Simulation summary

ZrSeTe [P3m1, trigonal] | r2SCAN+D3(BJ) | density of electronic states g(E) within roughly 0.4 eV on either side of the Fermi level 0.177 states/eV per atom | ΔE vs. P21/m order -6.355 meV per atom
TaV3Ni4 [Pmm2] | r2SCAN | density 9.461 g/cc | average nearest-neighbor distance 2.448 Å | cell parameter a 3.006 Å | b lattice parameter 6.010 Å | unit cell dimension c 5.523 Å | average of the 14 shortest interatomic distances from the Ni site 2.683 Å
K2RuI6 [Fm-3m] | MACE-MPA-0 (machine-learned potential) | Voigt–Reuss–Hill shear modulus 2.21 GPa | aggregate Young's modulus Y (VRH) 6.14 GPa | C$_{11}$ 11.12 GPa | C$_{12}$ 8.58 GPa | C$_{44}$ 3.20 GPa | Hill-averaged Poisson ratio 0.391
NaBaHgBi [F-43m, cubic], +1.5% (111) biaxial strain, out-of-plane dimension fixed | HSE06 (remark: doubtful) | electron effective mass m* 0.34 m_e
Pb$_2$MgZnTe$_4$ [Pm, monoclinic] | TASK | electron effective mass m* 0.57 m_e
Na$_2$BrI [Imma, orthorhombic] | r2SCAN | ΔE vs. R-3m order 5.939 meV per atom
Ba2BiTaO6 [R-3], at 6 GPa | vdW-DF-cx | energy at which optical absorption first reaches 10 per micrometre 3.161 eV | reflectivity R(λ = 589 nm) 19.54 % | optical constant n at 589 nm 2.584 | imaginary part of the refractive index at 589 nm 0.000 | optical constant n at 193 nm 1.890 | imaginary part of the refractive index at 193 nm 1.385
Ba4Si3O10 [I4/mmm] | PBEsol | formation enthalpy -2.8 eV/atom
BaMn4InO7 [F-43m] | MACE-MPA-0 (machine-learned potential) | lowest ω$_{opt}$(Γ) (< 0 if imaginary) -97.84 cm^-1
CaInSbSe [R3m, rhombohedral] | rMS-RPBEl | formation enthalpy -0.9 eV/atom
Ti$_5$MoRu$_4$ [P4/mmm, tetragonal] | PBEsol | density of electronic states g(E) within roughly 0.2 eV on either side of the Fermi level 0.545 states/eV per atom
Mn$_3$Si (trimanganese silicide) [P6$_3$/mmc, hexagonal], same cell size and shape as Mn$_3$Ge | PBEsol+DMFT | calculated E$_{gap}$ 0.0 eV [experiment: unstrained Mn3Si (Fm-3m): band gap 0 eV (a metal, no gap)]
Ti$_2$Ni$_{12}$Si$_7$ [P-3, trigonal] | PBEsol | formation enthalpy -0.6 eV/atom
K$_2$CdSnI$_6$ [R3, rhombohedral], +2% (0001) biaxial strain, out-of-plane dimension fixed | PBEsol | calculated smallest direct gap 1.589 eV
Os$_2$Sb$_2$TeS [P-1, triclinic], -1.2% [010] uniaxial strain | MACE-MPA-0+D3(BJ) (machine-learned potential) | atomic volume 20 Å^3/atom
K$_2$CdTiO$_4$ [I-4, tetragonal] | PBEsol | atomic volume 17 Å^3/atom
FeNiLi$_2$ [P4mm, tetragonal] | LDA | net magnetic moment μ 0.6 Bohr magnetons per atom
NaLi$_2$Rh$_3$Se$_6$ [R-3, rhombohedral] | optB88-vdW (remark: doubtful: it includes the strain energy of another functional's geometry) | formation enthalpy -0.7 eV/atom
MgSbF5 [P-1], on the lattice of MgAuF5 | PBEsol (remark: doubtful) | average nearest-neighbor distance 2.009 Å
Pd$_2$Si (palladium silicide) [P6$_3$/mmc, hexagonal], same cell size and shape as Co$_2$Si | r2SCAN | average nearest-neighbor distance 2.287 Å | mean radius of the first coordination shell around the palladium site 2.475 Å
Si$_3$As$_4$ [P-43m, cubic], -4.5% [111] uniaxial strain, lateral dimensions fixed | r2SCAN | lowest ω$_{opt}$(Γ) (< 0 if imaginary) 99.38 cm^-1
BiInO$_3$ (bismuth indate) [Pna2$_1$, orthorhombic], under biaxial strain of +0.75% in the (100) plane | PBEsol | energy at which optical absorption first reaches 10 per micrometre 3.032 eV | reflectivity R(λ = 589 nm) 21.89 % | optical constant n at 589 nm 2.759 | imaginary part of the refractive index at 589 nm 0.000 | optical constant n at 193 nm 1.925 | imaginary part of the refractive index at 193 nm 1.583
Gd2AgZn [P4/mmm], +2% biaxial strain in the (001) plane, other dimensions held | optB88-vdW+U+SOC | net magnetic moment μ 3.7 Bohr magnetons per atom
SeO$_2$ (selenium(IV) oxide) [P2$_1$2$_1$2$_1$, orthorhombic], sheared by +2.4% between the [100] and [001] axes | MGGAC | electron effective mass m* 1.41 m_e